Computed values

ZrTi4N5 [Immm], (001) surface, 15.2 Å film by optB88-vdW → workfunction 2.90 eV
B2 ScCd [Pm-3m], (110) surface, 12.3 Å film by DFT-PBE → workfunction 3.83 eV
niobium (Nb), (110) surface slab, slab thickness of about 12 Å by DFT-PBE → workfunction 4.50 eV
SnBi, (100) surface slab, approximately 9 Å thick, with Pb on the outermost Sn sites by DFT-PBEsol → workfunction 4.07 eV
RbFe2As2 [I4/mmm], (101) surface, 3.6 Å film by DFT-PBEsol → workfunction 4.22 eV
YInN2 [P4/mmm], (110) surface, 7.2 Å film by DFT (LDA) → workfunction 4.13 eV
TaAs2 [C2/m], (100) surface, 12.3 Å film by DFT-HSE06 → workfunction 4.98 eV
RhAl3 [P4/mmm], (110) surface, 8.0 Å film by DFT-r2SCAN → workfunction 4.62 eV
Hg2AsI [R3m], sheet, 2 layers by PBE+D3(BJ) (remark: doubtful) → workfunction 3.70 eV
(001)-oriented α-Sr₂VO₄ surface [I4/mmm], thickness t = 6.3 Å by DFT-HSE06 (remark: doubtful: this k-mesh is coarse for a metal) → workfunction 2.23 eV
(112̄0)-oriented hcp yttrium surface [P6₃/mmc], thickness t = 9.0 Å by DFT-PBEsol → workfunction 3.04 eV; vs experiment: Y (P63/mmc): work function 3.1 eV (photoelectric measurement)
(010)-oriented marcasite-type nickel diantimonide surface, thickness t = 15.7 Å by r2SCAN+rVV10 → workfunction 4.65 eV